Calculated properties

Within r²SCAN+U, Nb2VO5 (Pca21) is found to have a volume of 12 Å³ per atom. Within DFT (r2SCAN), monoclinic BaMnSbSe₄ (P2₁/c) is found to have a volume of 28 Å³ per atom. Within DFT (r2SCAN), monoclinic Sn₃Si₃Bi (P2₁/c) is found to have a volume of 30 Å³ per atom. Within DFT (r2SCAN), triclinic VAsO₅ (vanadyl arsenate) (P1) is found to have a volume of 17 Å³ per atom. As measured, VAsO5 (P21/c) has a volume of 11.92 Å³/atom (298 K, diffraction). monoclinic ScGe₃As₅ (P2₁/m) was studied in r²SCAN+rVV10, where its volume equals 24 Å³ per atom. Within DFT (r2SCAN), monoclinic Sr₃Nb₂CS₄ (P2/m) is found to have a volume of 23 Å³ per atom. monoclinic Pb₃TiO₄ (Cm) was studied in r²SCAN+U+rVV10, where its volume equals 17 Å³ per atom. Within DFT (r2SCAN), orthorhombic Pd₃AgGe (Amm2) is found to have a volume of 16 Å³ per atom.